Simulation summary

According to r2SCAN meta-GGA, As₅Ga₆Sb (Cm, monoclinic) has an average bond length from Sb to its 4 closest atoms of 2.622 Å and an average bond length from As to its 4 closest atoms of 2.483 Å. At the r2SCAN meta-GGA level, D019 Al₃La shows a formation energy of -0.49 eV atom⁻¹. Experiment gives it a formation enthalpy of -176 kJ/mol (powder, direct calorimetry). At the HSE06 hybrid DFT level, InSc₂Zn (P4/mmm, tetragonal) shows a bulk modulus B of 76 GPa. According to PBEsol+DMFT, Co2Cu2Al (I4/mmm) has a largest local d moment surviving at long times in the paramagnet of 0.485 μB, a largest instantaneous d-shell moment m_inst of 1.422 μB and a QP mass enhancement of 1.922. According to BEEF-vdW, Ga₃N₄Y (Pmm2, orthorhombic) has a theoretical E_g^dir of 1.642 eV. At the DFT (PBEsol) level, Al₃CuRh₂ (P4/mmm, tetragonal) shows a density of states within about 0.2 eV of the Fermi energy of 0.232 states/eV per atom, a G_Hill of 95.45 GPa, a Young's modulus E in the Hill approximation of 243.5 GPa, an elastic stiffness c11 of 291.5 GPa, an elastic stiffness c12 of 128.1 GPa and an elastic stiffness c13 of 135.2 GPa. According to r2SCAN meta-GGA, SiTaZr (I4/mmm, tetragonal) has a unit-cell parameter a of 3.791 Å, a c of 14.69 Å, a density ρ of 9.446 g/cm³, a nearest-neighbor distance averaged over all atoms of 2.615 Å and an average bond length from Zr to its 8 closest atoms of 2.752 Å. At the DFT (PBEsol) level, Al₅GaN₅P (R3, rhombohedral) (remark: without LO-TO splitting) shows a maximum zone-center phonon frequency (no LO-TO splitting) of 699 1/cm. At the r2SCAN meta-GGA level, HfSi₂W (P2₁/m, monoclinic) shows a density ρ of 11.21 g/cm³, a nearest-neighbor distance averaged over all atoms of 2.558 Å, a unit-cell parameter a of 4.981 Å, a b-axis length of 4.090 Å, a c of 6.097 Å and an angle β between the conventional lattice vectors a and c of 93.42 deg. According to GFN1-xTB (tight binding), 4H-Ge (+1.2% biaxial strain in the (11-20) plane) (remark: without LO-TO splitting) has a maximum zone-center phonon frequency (no LO-TO splitting) of 226 1/cm. Experiment gives unstrained Ge (diamond cubic, Fd-3m) a highest zone-centre phonon of 300.5 cm⁻¹ (300 K, micro-Raman spectroscopy). According to DFT (PBEsol), ClCs₅F₄ (C2/m, monoclinic) has a wavenumber of the lowest-lying optical phonon at the Brillouin zone centre (negative if imaginary) of 31.57 1/cm. According to SOGGA, Ca₂OTe (P4/mmm, tetragonal) has an atomic volume of 23.8 Å^3/atom. At the HSE06 hybrid DFT level, Ba₂CdO₆Se (Fm3̄m, cubic) (remark: doubtful) shows a hole effective mass m_h* harmonically averaged over directions of 1.529 m_0. At the DD-RSH-CAM level, ZnSiN2 (I-42d) (at 3 GPa) shows a theoretical E_g^dir of 5.561 eV. According to r2SCAN meta-GGA, F₄Rb₂Ta (Fmmm, orthorhombic) has a density ρ of 5.428 g/cm³, a nearest-neighbor distance averaged over all atoms of 2.340 Å, a unit-cell parameter a of 5.652 Å, a b-axis length of 6.496 Å, a c of 14.26 Å and a ⟨d⟩ from the Ta site to its 6 NNs of 2.149 Å. At the r2SCAN meta-GGA level, BaHfS₃ (C2/m, monoclinic) shows a hole effective mass m_h* harmonically averaged over directions of 0.555 m_0. According to r2SCAN meta-GGA, CdHg₂S₃ (P3m1, trigonal) (remark: without LO-TO splitting) has a maximum zone-center phonon frequency (no LO-TO splitting) of 283 1/cm. According to BEEF-vdW, Ca₂O₃Zn (C2/m, monoclinic) has a theoretical E_g^dir of 2.955 eV. At the evGW0@r2SCAN level, CsRbGeBr4 (I4mm) (+2% biaxial strain in the (110) plane) shows a theoretical E_gap of 2.47 eV. According to MACE-MPA-0 (machine-learned potential), ordered Cd₀.₂₅Zn₀.₇₅Te₀.₂₅Se₀.₇₅ (Pm, monoclinic) has a G_Hill of 20.55 GPa, a Young's modulus E in the Hill approximation of 53.99 GPa, a frequency of the highest optical mode at Γ in the computed cell of 198.7 1/cm, an enthalpy of mixing ΔH_mix from the Pmm2 end members CdZn₃Se₄ and CdZn₃Te₄ of 16.87 meV per atom, a VRH Poisson's ratio of 0.314 and a polycrystalline longitudinal sound velocity of 3.802 km s⁻¹. According to r2SCAN+rVV10, Al2Ni3In (R-3m) has an atomic volume of 13.8 Å^3/atom. At the GAM level, HfSe2I2 (C2/m) shows an effective mass of electrons of 0.99 m_0. According to rVV10, CdI2-type Te₂V (-4.5% biaxial strain in the (0001) plane) (remark: without LO-TO splitting) has a maximum zone-center phonon frequency (no LO-TO splitting) of 279 1/cm. At the PET-MAD-S 1.6 (machine-learned potential) level, ordered Mg₀.₅Zn₀.₅SiAs₂ (Pc, monoclinic) shows a v_t (polycrystal) of 2.977 km s⁻¹ and a θ_D from the mean sound velocity of 348.8 K. According to DFT-LDA, Sb₂V (I4/mcm, tetragonal) (-3% biaxial strain in the (110) plane) has a wavenumber of the lowest-lying optical phonon at the Brillouin zone centre (negative if imaginary) of 106.9 1/cm. According to HSEsol+SOC, Ni₂TeY₂ (P6̄m2, hexagonal) (+1% biaxial strain in the (0001) plane) has an atomic volume of 21.8 Å^3/atom. According to PET-OMAD-S (machine-learned potential), BiNaS₂ (R3m, rhombohedral) has a wavenumber of the lowest-lying optical phonon at the Brillouin zone centre (negative if imaginary) of 82.48 1/cm. According to DFT (PBEsol), CaGe₂Zn₂ (I4/mmm, tetragonal) has a ρλ along the c-axis of 18.01 10⁻¹⁶ Ω m². According to r2SCAN+rVV10, HgI₄Sr₂ (R3̄m, rhombohedral) has a hole effective mass m_h* harmonically averaged over directions of 0.948 m_0. At the RPA@r2SCAN level, PtTa (P4/nmm, tetragonal) shows a formation energy of -0.67 eV atom⁻¹. At the r2SCAN+rVV10 level, Ga₂MnRu₃ (P3̄m1, trigonal) shows a density of states within about 0.2 eV of the Fermi energy of 0.596 states/eV per atom, an electron spin polarization in an energy window around E_F of 34.60 % and a maximum spin magnetic moment on a single atom of 3.206 μB. At the DFT (PBEsol) level, RhV (Cmmm, orthorhombic) (-0.8% uniaxial strain along [001]) shows a density of states within about 0.2 eV of the Fermi energy of 0.823 states/eV per atom, an average Fermi velocity of 2.754 10⁵ m/s, an E_strained − E_unstrained of 1.018 meV per atom and a σ_uniaxial (tensile > 0) of -2.834 GPa.